Task: estimate the PET-MAD-S 1.6 (machine-learned potential) result for PdCu4 (P42/m) (-1.2% biaxial strain in the (001) plane).
Answer: mean atomic volume 12.1 A^3/atom
In the lab, unstrained PdCu4 (P42/m) shows a volume of 12.44 Å³/atom (diffraction).